{"compound": "Ba3MoO6", "space_group": "C2/m", "system": "-1% biaxial strain in the (010) plane", "method": "r²SCAN+D3(BJ)", "remark": "without LO-TO splitting", "ω_max(Γ) [cm-1]": 773}
{"compound": "Ca2P2O7", "space_group": "C2/m", "method": "HSE", "cell volume per atom [Å³/atom]": 13.1, "experiment": "Ca2P2O7 (P41): volume = 12.27 Å³/atom (diffraction)"}
{"compound": "TaNbPt3", "space_group": "Cmcm", "method": "r²SCAN", "ρ_calc [g/cm³]": 17.82, "mean nearest-neighbour distance [Å]": 2.780, "a [Å]": 3.980, "b lattice parameter [Å]": 20.21, "c-axis length [Å]": 3.981, "average distance from the Pt site to its 12 nearest neighbors [Å]": 2.839}
{"compound": "silver orthothiophosphate", "space_group": "P-43m", "system": "+1% biaxial strain in the (111) plane", "method": "HSE", "remark": "without LO-TO splitting", "ω_max(Γ) [cm-1]": 500}